First-principles data

Q: What does HISS give for Si₂CSn [Fmm2] (-3% (010) biaxial strain)?
A: The average volume per atom is 17.4 Å³ per atom.

Q: What does vdW-DF3-opt2 give for ordered GaP₀.₂₅As₀.₅Sb₀.₂₅ [P4̄2m]?
A: The average volume per atom is 23.8 Å³ per atom.

Task: estimate the r2SCAN+rVV10 result for Pt4NbV3 [I4/mmm].
Answer: average volume per atom 14.4 Å³ per atom

Q: What does HSE06+D3(BJ) give for ThOHI [R3̄m]?
A: The average volume per atom is 18.8 Å³ per atom.

Task: estimate the r2SCANh result for Fr₂MoOI₅ [I4mm] (remark: not the ground state).
Answer: average volume per atom 44.2 Å³ per atom

Task: estimate the BLYP result for 3R-AgInO₂ (uniaxial [112̄0] strain of -3%).
Answer: average volume per atom 15.8 Å³ per atom
Measurements on unstrained AgInO2 (R-3m) find a volume of 14.63 Å³/atom (diffraction).

Task: estimate the vdW-DF-C09 result for CdSiS3 [R-3].
Answer: average volume per atom 18.9 Å³ per atom

Task: estimate the vdW-DF3-opt2 result for TiB₂ [I4₁/amd].
Answer: average volume per atom 8.4 Å³ per atom
When TiB2 (P6/mmm) is measured, the volume is 8.55 Å³/atom (diffraction).

Task: estimate the DFT (PBEsol) result for ScFeGa₅ [P4/mmm].
Answer: average volume per atom 15.6 Å³ per atom

Q: What does hybrid DFT (HSE06) give for HfPtNiCu [F-43m]?
A: The average volume per atom is 14.8 Å³ per atom.

Q: What does DFT (LDA) give for Y₂Ge₂O₇ [C2/m] (+1% (001) biaxial strain)?
A: The average volume per atom is 13.5 Å³ per atom.
When unstrained Y2Ge2O7 (P43212) is measured, the volume is 13.01 Å³/atom (295 K, diffraction).

Q: What does DFT (LDA) give for ordered Cd₀.₄Zn₀.₆S₀.₄Se₀.₆ [Imm2] (+0.5% (001) biaxial strain)?
A: The average volume per atom is 22.7 Å³ per atom.

Task: estimate the DFT (PBEsol) result for Al5N2Sb2P [Cm].
Answer: average volume per atom 17.9 Å³ per atom

Task: estimate the DFT (PBEsol) result for RbTaF₆ [Fm3̄m] (uniaxial [111] strain of +1%).
Answer: average volume per atom 26.1 Å³ per atom

Task: estimate the DFT (r2SCAN) result for GeSi₅ [I4̄m2].
Answer: average volume per atom 20.5 Å³ per atom

Task: estimate the r2SCAN-L result for NbMo7 [Im-3m].
Answer: average volume per atom 16.1 Å³ per atom